Simulation summary

| Formula | Symmetry | System | Functional | Result | expt. |
|---|---|---|---|---|---|
| GaB2P3 | P21 | - | DFT-PBE | lattice parameter a 3.383 Å; b-axis length 5.657 Å; cell parameter along the c axis 9.189 Å | - |
| ScAlSb2 | R3m | Ca(Sc), site fraction 1/7 | DFT-PBE | lattice parameter a 4.449 Å; cell parameter along the c axis 23.47 Å; ⟨d_NN⟩ (dopant site, 4-fold coordination) 3.099 Å; volumetric strain based on volume per atom 1.053 % | - |
| MoS2 | - | two-dimensional (2D) nanosheet | DFT-PBEsol | lattice parameter a 3.141 Å; thickness between the outermost atoms 3.118 Å | - |
| PdAg2 | C2/m | - | DFT-PBEsol | lattice parameter a 9.339 Å; b-axis length 2.830 Å; cell parameter along the c axis 7.934 Å; ρ 11.27 g/cm3; avg. NN distance r_NN 2.793 Å; lattice parameter β (conventional cell) 115.1 degrees | - |
| Ti8Si7Ge | P2/m | - | DFT-PBEsol | lattice parameter a 7.574 Å; b-axis length 3.602 Å; cell parameter along the c axis 8.394 Å | - |
| MgZnO2 | P3m1 | Al(Zn), site fraction 1/9 | DFT-PBE | lattice parameter a 3.297 Å; cell parameter along the c axis 5.210 Å; ⟨d_NN⟩ (dopant site, 4-fold coordination) 1.815 Å; volumetric strain based on volume per atom 0.064 % | - |
| In2GaP3 | Imm2 | - | DFT-r2SCAN | lattice parameter a 4.058 Å; b-axis length 12.19 Å; cell parameter along the c axis 5.767 Å | - |
| ZnTiIr2 | Fm-3m | W(Ti), dopant: W, 7.69% | DFT-PBE | lattice parameter a 6.136 Å; ⟨d_NN⟩ (dopant site, 8-fold coordination) 2.647 Å; volumetric strain based on volume per atom 0.435 % | - |
| Nb3AlC2 | P63/mmc | Ga(Al), dopant: Ga, 25% | DFT-PBE | lattice parameter a 3.125 Å; cell parameter along the c axis 19.14 Å; ⟨d_NN⟩ (dopant site, 12-fold coordination) 2.990 Å; volumetric strain based on volume per atom -0.088 % | - |
| GeSi2C2Sn | I-4m2 | Bi(Sn), site fraction 1/5 | DFT-r2SCAN | lattice parameter a 3.520 Å; cell parameter along the c axis 15.17 Å; ⟨d_NN⟩ (dopant site, 4-fold coordination) 2.287 Å; volumetric strain based on volume per atom 1.419 % | - |
| BiSbSe2Br2 | P21/m | As(Se) (next to 3 Sb), site fraction 1/8 | PBE+D3(BJ) | lattice parameter a 8.458 Å; b-axis length 4.052 Å; cell parameter along the c axis 9.988 Å; ⟨d_NN⟩ (dopant site, 3-fold coordination) 2.727 Å; volumetric strain based on volume per atom -0.808 % | - |
| CO2 | P3121 | Ge substituting for C, 1 in 9 | DFT-PBEsol | lattice parameter a 4.227 Å; cell parameter along the c axis 4.662 Å; ⟨d_NN⟩ (dopant site, 4-fold coordination) 1.729 Å; volumetric strain based on volume per atom 8.432 % | - |
| MgCdZn2O4 | Pm | Au(Mg), site fraction 1/4 | DFT-PBE | lattice parameter a 5.493 Å; b-axis length 3.377 Å; cell parameter along the c axis 5.909 Å; ⟨d_NN⟩ (dopant site, 4-fold coordination) 2.372 Å; volumetric strain based on volume per atom 2.191 % | - |
| Nb2N | P-3m1 | W(Nb), site fraction 1/18 | DFT-PBE | lattice parameter a 3.131 Å; cell parameter along the c axis 4.832 Å; ⟨d_NN⟩ (dopant site, 3-fold coordination) 2.169 Å; volumetric strain based on volume per atom -0.595 % | - |
| WMoO4Br4 | Pm | - | rev-vdW-DF2 | lattice parameter a 3.874 Å; b-axis length 8.469 Å; cell parameter along the c axis 7.628 Å; ρ 4.402 g/cm3; avg. NN distance r_NN 2.056 Å; lattice parameter β (conventional cell) 90.03 degrees | - |
| SnPtSSe3 | P3m1 | N(S), site fraction 1/4 | PBE+D3(BJ) | lattice parameter a 3.747 Å; cell parameter along the c axis 10.38 Å; ⟨d_NN⟩ (dopant site, 3-fold coordination) 2.201 Å; volumetric strain based on volume per atom -3.909 % | - |
| ScVC2 | R-3m | - | DFT-PBE | lattice parameter a 3.073 Å; cell parameter along the c axis 15.44 Å; ρ 4.732 g/cm3; avg. NN distance r_NN 2.152 Å; smallest interatomic separation 2.110 Å | - |
| KCd4P3 | R-3m | Ag(Cd) (3-fold site), 25% Ag doping, -3% biaxial strain in the (0001) plane | DFT-PBEsol | lattice parameter a 4.199 Å; cell parameter along the c axis 36.14 Å; ⟨d_NN⟩ (dopant site, 3-fold coordination) 2.442 Å; volumetric strain based on volume per atom 0.604 % | - |
| CsGaS2-mC16 | - | - | DFT-r2SCAN | lattice parameter a 7.493 Å; b-axis length 12.33 Å; cell parameter along the c axis 5.923 Å; ρ 3.515 g/cm3; avg. NN distance r_NN 2.638 Å; lattice parameter β (conventional cell) 112.9 degrees | a = 7.432, b = 12.22, c = 5.911 Å (powder, X-ray diffraction, on the paper's own axes) |
| AlGaSeS | - | sheet | DFT-PBEsol | lattice parameter a 3.657 Å; b-axis length 9.820 Å; avg. NN distance r_NN 2.377 Å; thickness between the outermost atoms 3.109 Å; Ga–neighbour distance averaged over the 4 closest atoms 2.480 Å; Al–neighbour distance averaged over the 4 closest atoms 2.386 Å | - |
| In4Sb3P | P-43m | Zn(In), site fraction 1/16 | DFT-PBE | lattice parameter a 6.429 Å; ⟨d_NN⟩ (dopant site, 4-fold coordination) 2.625 Å; volumetric strain based on volume per atom -1.696 % | - |
| Hf3ZrO8 | Pmm2 | Nb(Hf) (site 2 of 2), site fraction 1/6 | DFT-PBE | lattice parameter a 3.596 Å; b-axis length 7.196 Å; cell parameter along the c axis 5.234 Å; ⟨d_NN⟩ (dopant site, 4-fold coordination) 2.007 Å; volumetric strain based on volume per atom -0.170 % | - |
| ZrMoSe2Te2 | P3m1 | As(Se) (next to 3 Zr), site fraction 1/8 | rev-vdW-DF2 | lattice parameter a 3.558 Å; cell parameter along the c axis 13.61 Å; ⟨d_NN⟩ (dopant site, 3-fold coordination) 2.620 Å; volumetric strain based on volume per atom -0.477 % | - |
| MgCdZnO3 | Imm2 | - | DFT-PBEsol | lattice parameter a 3.328 Å; b-axis length 3.338 Å; cell parameter along the c axis 14.21 Å; ρ 5.263 g/cm3; avg. NN distance r_NN 2.013 Å; smallest interatomic separation 1.977 Å | - |
| WPb2 | P6222 | - | DFT-PBE | lattice parameter a 5.577 Å; cell parameter along the c axis 7.621 Å; ρ 14.52 g/cm3; avg. NN distance r_NN 2.994 Å; smallest interatomic separation 2.994 Å | - |
| Hf3TiN2 | Cc | - | DFT-PBE | lattice parameter a 6.397 Å; b-axis length 10.75 Å; cell parameter along the c axis 6.070 Å | - |
| Sr2ZrSnO6 | I4/m | N(O) (6-fold site), dopant: N, 8.33% | DFT-r2SCAN | lattice parameter a 5.750 Å; cell parameter along the c axis 8.341 Å; ⟨d_NN⟩ (dopant site, 2-fold coordination) 2.113 Å; volumetric strain based on volume per atom 1.055 % | - |
| Pb3ZrTi2O9 | Pm | - | DFT-PBEsol | lattice parameter a 5.785 Å; b-axis length 3.967 Å; cell parameter along the c axis 8.937 Å | - |
| TiSnSe4 | P2/m | - | rVV10 | lattice parameter a 5.980 Å; b-axis length 3.738 Å; cell parameter along the c axis 6.758 Å; ρ 5.304 g/cm3; avg. NN distance r_NN 2.640 Å; lattice parameter β (conventional cell) 90.29 degrees | - |
| Li3LaPSb | P3m1 | - | DFT-PBE | lattice parameter a 4.441 Å; cell parameter along the c axis 7.187 Å | - |
| TaMo3S6Se2 | Pm | N(S) (site 2 of 6), site fraction 1/12 | PBE+D3(BJ) | lattice parameter a 5.552 Å; b-axis length 3.212 Å; cell parameter along the c axis 12.22 Å; ⟨d_NN⟩ (dopant site, 3-fold coordination) 2.001 Å; volumetric strain based on volume per atom -0.333 % | - |
| WMoGeSi3 | Amm2 | - | DFT-PBEsol | lattice parameter a 4.560 Å; b-axis length 4.567 Å; cell parameter along the c axis 7.920 Å; ρ 8.791 g/cm3; avg. NN distance r_NN 2.606 Å; smallest interatomic separation 2.588 Å | - |